Formula  Space group  Case  Theory  Remark  Result  measured
SnSSe  -  sheet, +0.75% uniaxial strain in its plane, at right angles to a shortest lattice vector  PET-OMat-S (machine-learned potential)  -  E_strain 0.405 meV atom⁻¹; σ_2D (uniaxial, tensile positive) 0.417 N/m  -
face-centered cubic Sb  -  -  DFT-r2SCAN  -  volume 27.1 Å³ per atom  volume = 24.49 Å³/atom (diffraction)
Fe3PtNi8  Pmmm  +1.5% biaxial strain in the (001) plane  DFT-PBEsol  -  a 3.596 Å; lattice constant b 3.598 Å; unit-cell parameter c 10.37 Å; density 10.30 g/cm3; mean distance to the closest neighbouring atom 2.472 Å; shortest Pt–neighbor distance in the first coordination shell 2.543 Å  -
YFe2  P63/mmc  spins ferromagnetic  DFT-r2SCAN  doubtful  volume 16.8 Å³ per atom  -
orthorhombic AuSn₈Sb  C222  +2.25% biaxial strain parallel to (001)  AM05  -  DOS within ~0.2 eV of E_F 0.472 states/eV per atom  -
Si7C4Ge3  Cm  -  PET-OMAD-S (machine-learned potential)  -  isotropic shear modulus μ (Hill approximation) 78.79 GPa; Hill-averaged Young's modulus 197.3 GPa; polycrystalline Poisson's ratio ν (Hill average) 0.252; polycrystalline longitudinal sound velocity 7.791 km/s; transverse wave speed c_T in a polycrystalline solid 4.487 km/s; elastic Debye temperature θ_D 615.2 K  -
tetragonal HgMg₂SeTe₂  I4̄m2  -  DFT-PBE  -  lowest zone-center optical phonon frequency (negative if imaginary) 28.46 cm-1  -
hexagonal InGaSSe  P6̄m2  +1.5% biaxial strain parallel to (0001)  PET-OMAD-S+D3(BJ) (machine-learned potential)  without LO-TO splitting  maximum zone-center phonon frequency (no LO-TO splitting) 315 cm-1  -
triclinic K₂Fe₂As₂O₉  P1̄  -  PBE+U  -  magnetic moment 0.00 μB per atom  -
hexagonal WTaS₄  P6̄m2  -  DFT-r2SCAN  -  DOS within ~0.2 eV of E_F 0.374 states/eV per atom  -
hexagonal Hf₃Cu₄Ge₂  P6̄2m  +1.2% [112̄0] uniaxial strain  DFT-PBE  -  DOS within ~0.2 eV of E_F 0.355 states/eV per atom  -
Y2Sc5N7  Immm  +4.5% shear strain between [010] and [001]  DFT-PBEsol  -  mean distance to the closest neighbouring atom 2.254 Å; shortest Sc–neighbor distance in the first coordination shell 2.219 Å; longest Sc bond length in the first coordination shell 2.337 Å  -
orthorhombic Sn₂Si  Imm2  -  DFT-PBEsol  -  theoretical VBM–CBM gap 0.00 eV  -
cubic perovskite SrHfS₃  -  -  DFT-PBEsol  -  bulk modulus B 82 GPa  -
orthorhombic VCoSi  Pnma  -  DFT-PBE  -  volume 12.1 Å³ per atom  volume = 12.23 Å³/atom (293 K, diffraction)
tetragonal BaCaTi₂O₆  P4/mmm  at 12 gigapascals  DFT-PBEsol  -  electron band mass 0.53 m_e  -
rhombohedral Cu₃PO₄F₃  R3  -  vdW-DF-cx  -  theoretical VBM–CBM gap 0.00 eV  -
W3Ta5  P2/m  +3% shear strain between [001] and [010]  DFT-r2SCAN  -  DOS within ~0.2 eV of E_F 0.740 states/eV per atom; E_strain 4.270 meV atom⁻¹; τ_shear 2.534 GPa  -
CdHgC2S6  R-3  -  PET-OMat-S (machine-learned potential)  without LO-TO splitting  maximum zone-center phonon frequency (no LO-TO splitting) 850 cm-1  -
monoclinic Hf₂ZrMoC₄  C2/m  -  DFT-PBE  -  a 10.77 Å; lattice constant b 3.241 Å; unit-cell parameter c 5.606 Å; density 10.21 g/cm3; mean distance to the closest neighbouring atom 2.264 Å; lattice parameter β (conventional cell) 100.0 degrees  -
orthorhombic ordered Mg₀.₂₅Zn₀.₇₅O  Pmm2  +0.8% [100] uniaxial strain  DFT-PBE  -  longest Zn bond length in the first coordination shell 2.010 Å; mean transverse normal strain -0.284 %  -
trigonal LuCuSbI  P3m1  -  PET-OMat-S+D3(BJ) (machine-learned potential)  -  volume 28.6 Å³ per atom  -
trigonal ordered Sn₀.₁₂₅Ge₀.₈₇₅  P3m1  -  GFN1-xTB (tight binding)  -  lowest zone-center optical phonon frequency (negative if imaginary) 32.65 cm-1  -
hexagonal YAlO3  P63/mmc  +1.5% biaxial strain in the (11-20) plane  DFT-PBE  -  volume 12.2 Å³ per atom  unstrained YAlO3 (P63/mmc): volume = 12.34 Å³/atom (diffraction)
monoclinic Si₆Ge₃CSn₂  Cm  -  GFN1-xTB (tight binding)  -  volume 21.6 Å³ per atom  -
cubic CsSnBr₃  Pm3̄m  -1.2% biaxial strain parallel to (111)  PET-MAD-S 1.6 (machine-learned potential)  -  volume 39.2 Å³ per atom  -
trigonal Ga₂AlAsSb₂  P3m1  -  MACE-MPA-0 (machine-learned potential)  -  volume 27.4 Å³ per atom  -
fcc Au  -  -  DFT-r2SCAN  -  volume 17.8 Å³ per atom  volume = 16.96 Å³/atom (diffraction)
cubic Hg₃GaN  Pm3̄m  -  DFT (LDA)  -  volume 20.1 Å³ per atom  -
Al3BN4  P-43m  -  PBE+D4  -  theoretical E_g^dir 3.376 eV  -
cubic ordered Sn₀.₅Si₀.₅O₂  F4̄3m  -  rigid-ion Morse (force field)  -  volume 22.5 Å³ per atom  -
tetragonal SrN₂  I4/mmm  -  PBE+D3(BJ)  -  DOS within ~0.2 eV of E_F 0.511 states/eV per atom; Fermi velocity averaged over the Fermi surface 5.139 10⁵ m/s  -